Experiment gives Sb2S3 (Pnma) a volume of 24.37 Å³/atom (diffraction).
Q: What does r²SCAN+D3(BJ) give for stibnite (antimony trisulfide)?
A: The atomic volume is 24.6 A^3/atom.

Task: estimate the r2SCAN result for zinc-blende BeSe [F-43m] (+3% biaxial strain in the (001) plane).
Answer: atomic volume 17.8 A^3/atom